DFT results

compound; space group; system; theory; remark; result; experimental value
rhombohedral CuNbO₃; R3̄c; -1% biaxial strain in the (0001) plane; GGA-PBE; -; energy relative to the unstrained cell 2.620 meV/atom; -
orthorhombic HfZr₂TiO₈; Pmm2; -; GGA-PBE; -; mean electron effective mass 1.30 electron masses; -
CuAlCl4; P-42c; -; HSE; -; calculated smallest direct gap 4.647 eV; optical gap 4.3 eV (powder, diffuse reflectance edge)
trigonal GeBi₄Te₇; P3̄m1; +1.2% uniaxial strain along [11-20]; GFN1-xTB (tight binding); -; "energy relative to the unstrained cell 0.481 meV/atom; uniaxial stress, positive in tension 0.433 GPa"; -
In2SeS; -; sheet; HSE; doubtful; electron affinity 4.09 eV; -
rhombohedral Al₄NPAs₂; R3m; -; PET-OMat-S (machine-learned potential); -; "shear modulus (Hill average) 31.70 GPa; Young's modulus (Hill average) 84.09 GPa; elastic constant C11 111.9 GPa; elastic constant C12 70.66 GPa; elastic constant C13 45.89 GPa; elastic constant C33 184.8 GPa"; -
orthorhombic Pd₅AuSn₂; Amm2; at 12 GPa; SevenNet-0 (machine-learned potential); -; volume 15.8 Å³ per atom; -
L11 NiCu; R-3m; -2% biaxial strain in the (0001) plane; GGA-PBEsol; -; strain normal to the (0001) plane 1.304 %; -
β-SiBr₄; -; +0.5% biaxial strain in the (100) plane; r2SCAN+D3(BJ); -; "longest distance from Si to its first shell of neighbours 2.196 Å; strain normal to the (100) plane -0.291 %"; -
hexagonal Ni₃Sb; P6₃/mmc; +0.5% biaxial strain in the (0001) plane; GGA-PBEsol; -; strain normal to the (0001) plane -0.484 %; -
tetragonal TiHfCN; I4̄m2; -; SevenNet-0 (machine-learned potential); -; formation energy -1.40 eV per atom; -
monoclinic ordered InP₀.₈₇₅Sb₀.₁₂₅; Cm; -; GGA-PBE; -; formation energy -0.20 eV per atom; -
cubic PbTiO3; Pm-3m; started as Pmmm; LDA; -; energy relative to the P4mm structure 17.40 meV/atom; -
tetragonal Bi₂O₂Te; I4/mmm; -; GGA-PBE; -; density of states within about 0.2 eV of the Fermi level 0.050 states/eV per atom; -
cubic CaTiO3; Pm-3m; at 8 GPa; r²SCAN; -; "lattice constant a 3.810 Å; density 4.082 g/cm³; mean distance to the nearest neighbour 2.063 Å; mean distance from the Ca site to its 12 nearest neighbours 2.694 Å"; "CaTiO3 (cubic perovskite, Pm-3m) at ambient pressure: a = 3.897 Å (high-temperature phase, above 1634 K); CaTiO3 (perovskite, Pnma) at ambient pressure: density 4 g/cm³ (specific gravity)"
rhombohedral ordered Mg₀.₅Zn₀.₅O; R3̄m; -; GGA-PBE; -; calculated smallest direct gap 2.716 eV; Mg0.5Zn0.5O (alloy, P63mc): band gap 4.5 eV (film)